Zr3CuZn2 (P4/mmm) was studied in AM05, where its heat of formation equals -0.22 eV/atom.

Zn$_{2}$InNO$_{2}$ (No. 36) was studied in r²SCAN, where its heat of formation equals -1.09 eV/atom.

Within HSE, Ru$_{2}$Ge (No. 189) (remark: doubtful: it includes the strain energy of another functional's geometry) is found to have a heat of formation of -0.07 eV/atom.

heazlewoodite (Ni$_{3}$S$_{2}$) was studied in DFT-LDA, where its heat of formation equals -0.56 eV/atom. In the lab, it shows a formation enthalpy of -216 kJ/mol, or -0.448 eV per atom (give or take 0.017, at 298 K, by oxide-melt solution calorimetry).

Zr$_{3}$MoS$_{4}$Se$_{2}$Te$_{2}$ (No. 1) was studied in MS0 (remark: doubtful: it includes the strain energy of another functional's geometry), where its heat of formation equals -1.06 eV/atom.

Within MACE-MPA-0 (machine-learned potential), Ga$_{5}$N$_{3}$O$_{3}$ (No. 25) is found to have a heat of formation of -1.17 eV/atom.

BiSb$_{3}$O$_{8}$ (No. 5) was studied in GGA-PBEsol, where its heat of formation equals -1.43 eV/atom.

Within PET-MAD-S 1.6 (machine-learned potential), Cs$_{2}$Sb$_{2}$STe$_{3}$ (No. 1) is found to have a heat of formation of -0.70 eV/atom.